First-principles data

α-cristobalite-like CO₂ (space group No. 92) (-2.4% (001) biaxial strain) was studied in PET-OMat-S (machine-learned potential), where its volume equals 7.6 Å^3/atom. In the lab, unstrained CO2 (Pa-3) shows a volume of 14.82 Å³/atom (150 K, diffraction).